Calculated properties

According to MACE-MPA-0 (machine-learned potential), Al4 C2 Mn1 V3 Y2 (Fmmm) (remark: not the ground state) has a volume per atom of 15.5 Å^3/atom.
At the r²SCAN level, 1T-platinum(IV) selenide shows a density of states within about 0.4 eV of the Fermi energy of 0.208 states/eV per atom.
At the r²SCAN level, Cu1 Sc1 Sn1 (P63mc) shows an E_f of -0.60 eV atom⁻¹.
At the PBEsol+SOC level, Fe2NiGa inverse Heusler alloy shows a density of states within about 0.2 eV of the Fermi energy of 0.540 states/eV per atom, a largest on-site spin moment of 2.603 μ_B and a maximum absolute local orbital moment of 0.054 μ_B.
At the r²SCAN level, As5 B1 Ga3 In1 (Cm) shows a direction-averaged hole mass mh (harmonic mean) of 0.111 m_0, a Γ-point frequency of the computational cell's topmost phonon branch of 587.7 1/cm and a mixing energy relative to InGa4As5 and InB4As5 in the Imm2 structure of 50.03 meV per atom.
At the vdW-DF-cx level, Au5 Cu1 (Pmmm) shows a density of states within about 0.2 eV of the Fermi energy of 0.284 states/eV per atom.
At the RS-DDH level, SrTe (strontium monotelluride) (P63/mmc) shows a calculated band-gap energy of 2.83 eV. In the lab, SrTe (Fm-3m) shows a smallest direct gap of 3.6 eV (optical spectroscopy).
At the LDA level, Hf2 Mo1 Pd1 (P4/mmm) (remark: without LO-TO splitting) shows a highest optical phonon frequency at Γ of 208 1/cm.